Computed values

r2SCAN+rVV10 predicts that Cd$_{3}$MgCu$_{2}$O$_{6}$ [P31m, trigonal] has an average volume per atom of 13.7 Å^3/atom.

LDA gives SrLiSn [P63/mmc] an average volume per atom of 26.2 Å^3/atom.

r²SCAN predicts that HfTi$_{5}$C$_{3}$N$_{3}$ [Cm, monoclinic] (+2.4% biaxial strain in the (100) plane) has an average volume per atom of 10.6 Å^3/atom.

r²SCAN gives Sc$_{4}$InN$_{5}$ [C2/m, monoclinic] (-1% biaxial strain in the (001) plane) an average volume per atom of 11.6 Å^3/atom.

GFN1-xTB (tight binding) gives WZ GaAs (-1.2% biaxial strain in the (0001) plane) an average volume per atom of 23.6 Å^3/atom. As measured, unstrained GaAs (F-43m) has a volume of 22.59 Å³/atom (diffraction).

PBE predicts that TbCr$_{2}$Fe$_{10}$ [Immm, orthorhombic] has an average volume per atom of 12.6 Å^3/atom.

PBE gives Hf3Ti2N5 [R-3m] (-0.8% biaxial strain in the (0001) plane) an average volume per atom of 10.8 Å^3/atom.

EAM (force field) gives TaCo$_{3}$ [R$\bar{3}$m, rhombohedral] (+4.5% uniaxial strain along [0001]) an average volume per atom of 12.5 Å^3/atom. As measured, unstrained TaCo3 (R-3m) has a volume of 12.21 Å³/atom (diffraction).

PBE predicts that TiFeCoPt [P4mm, tetragonal] (+2% uniaxial strain along [110]) has an average volume per atom of 13.8 Å^3/atom.

MACE-MPA-0 (machine-learned potential) predicts that vacancy-ordered double perovskite Rb$_{2}$TiCl$_{6}$ [Fm$\bar{3}$m, cubic] has an average volume per atom of 30.2 Å^3/atom. When it is measured, the volume is 27.13 Å³/atom (diffraction).

PBEsol gives rhombohedral BiO₆Sc₂Ti [R3] an average volume per atom of 12.3 Å^3/atom.

MACE-MPA-0 (machine-learned potential) gives WMoN2 [Imm2] (+1% uniaxial strain along [010]) an average volume per atom of 10.0 Å^3/atom.